Calculated properties

CoB (cobalt monoboride) [Pnma, No. 62]; TPSS; density of electronic states g(E) within roughly 0.2 eV on either side of the Fermi level: 0.211 states/eV per atom
Li2MnSnS4 [Pc, No. 7]; r2SCAN; mh* (harmonic average over directions): 0.924 mₑ; max. atomic spin moment ms: 4.362 μ_B
AsInS2 [R3m, No. 160]; TPSSh; theoretical minimum vertical band gap: 1.454 eV
K4Ta3NbO12 [Im-3m, No. 229], -2% biaxial strain in the (111) plane; HSE06; average volume per atom: 12.4 Å^3/atom
ReW2MoSe8 [Imm2]; r2SCAN+D3(BJ); average volume per atom: 20.5 Å^3/atom
TaMo15 [Pm-3m, No. 221], +1% biaxial strain in the (001) plane; EAM (force field); elastic strain energy: 4.680 meV per atom; mean biaxial stress (tension positive): 4.720 GPa
Ga3Al5PAs7 [R3m, No. 160]; r2SCAN (remark: doubtful); conduction-band effective mass: 0.12 mₑ
InAlZnO4 [R3m, No. 160]; PBEsol; lowest ω_opt(Γ) (< 0 if imaginary): 93.17 cm⁻¹; mean electronic dielectric constant ε∞: 4.094; n∞ (orientational average): 2.023
Co6SnTeSe [I4mm, No. 107], spins ferromagnetic; HSE06; net spin moment: 0.67 μ_B/atom
FeC6Ge2N6 [P-3, No. 147]; r2SCAN+rVV10 (remark: without LO-TO splitting); highest-frequency Γ mode without LO–TO splitting: 2262 cm⁻¹
V5RuGe2 [P-4m2, No. 115], -2.4% uniaxial strain along [100], other dimensions held; HSE06; density of electronic states g(E) within roughly 0.2 eV on either side of the Fermi level: 0.371 states/eV per atom; elastic strain energy: 10.21 meV per atom; σ (uniaxial, tension positive): -10.94 GPa
Ti4Ru [I4/m]; r2SCAN-L; density of electronic states g(E) within roughly 0.2 eV on either side of the Fermi level: 1.341 states/eV per atom
Sc4Pt3Zn [P4/mmm, No. 123]; TPSS; density of electronic states g(E) within roughly 0.2 eV on either side of the Fermi level: 0.582 states/eV per atom
FeSeO4 [Cmcm]; PBEsol (remark: not the ground state); net spin moment: 0.35 μ_B/atom
Fe3CoPd2Ni6 [P4mm, No. 99], +1.5% biaxial strain in the (110) plane, other dimensions held; HSEsol; theoretical band gap: 0.00 eV
Li3AgLu4Te8 [P-3m1, No. 164]; HSE06; theoretical minimum vertical band gap: 1.598 eV; median ħω of optical transitions: 4.981 eV
RuCoIr6 [P4/mmm, No. 123], at 10 GPa; LAK; density of electronic states g(E) within roughly 0.2 eV on either side of the Fermi level: 1.007 states/eV per atom
Ba3Ge2Si2 [Immm, No. 71], at 6 GPa; rVV10; theoretical band gap: 0.00 eV
Pb7S3SeTe3 [R3m, No. 160]; HSE06; theoretical minimum vertical band gap: 0.710 eV
CO2 (carbon dioxide) [Pbcn, No. 60], at 6 GPa; LDA; conduction-band effective mass: 0.98 mₑ
YPd [Pnma, No. 62]; PBEsol; heat of formation: -0.90 eV per atom [measured: YPd (phase not stated): formation enthalpy = -0.984 eV/atom (298 K, high temperature calorimetry)]
Ti4CuAl [P4/mmm], +0.75% biaxial strain in the (110) plane; r2SCAN; average volume per atom: 16.1 Å^3/atom
Ag2HgSnSe4 [Pmn2_1, No. 31]; PBEsol; average volume per atom: 27.4 Å^3/atom [measured: volume = 27.13 Å³/atom (diffraction)]
ScMn3Pd12 [P4/mmm, No. 123]; PBEsol; a: 3.878 Å; lattice constant c: 15.49 Å; density: 10.60 g/cm3; nearest-neighbor distance averaged over all atoms: 2.724 Å